Calculations on anatase hafnium(IV) oxide with MACE-MPA-0+D3(BJ) (machine-learned potential) yield a mean atomic volume of 14.1 Å3/atom. Measurements on HfO2 (P21/c) find a volume of 11.53 Å³/atom (diffraction).
With GW (G₀W₀@PBE), we obtain for antifluorite Li2Se (space group Fm-3m) a calculated bandgap energy of 4.53 eV.
Calculations on KLaHfNbO₆ (space group F4̄3m, cubic) with vdW-DF-C09 yield a density of states N(E) averaged over approximately EF ± 0.2 eV of 0.257 states/eV per atom.
With DFT-PBEsol, we obtain for lead zirconate titanate 50/50 (space group I4mm, tetragonal) (-2.4% biaxial strain in (001), no Poisson relaxation) a calculated bandgap energy of 2.14 eV.
With LAK, we obtain for Pd₃Ga₇ (space group Im3̄m, cubic) a density of states N(E) averaged over approximately EF ± 0.4 eV of 0.209 states/eV per atom.
With SevenNet-0 (machine-learned potential), we obtain for Mg₂HfSiO₆ (space group R3, rhombohedral) a bulk modulus of 155 GPa.
Calculations on stannite-type copper manganese tin sulfide ((100) in-plane biaxial strain of +0.75%) with DFT-PBE yield a c-axis length of 10.97 Å, a crystal density of 4.285 g/cm^3, an average nearest-neighbor distance of 2.352 Å, a shortest bond length from Cu to its first coordination sphere of 2.322 Å, a distance from Cu to its farthest first-shell neighbor of 2.327 Å and an ε⊥ (normal to the (100) plane) of -1.006 %. In experiments on unstrained Cu2MnSnS4 (I-42m), a = 5.52, c = 10.812 Å (295 K, powder XRD). In experiments on unstrained Cu2MnSnS4 (tetragonal, I-42m), the density is 4.38 g/cm³.
With DFT-PBE, we obtain for 3R-copper(I) chromite (pressure: 6 GPa) (remark: doubtful) a c-axis length of 17.52 Å. Experiment gives CuCrO2 (mcconnellite, R-3m) at ambient pressure a = 2.967, c = 17.021 Å (powder, microwave fired, XRD).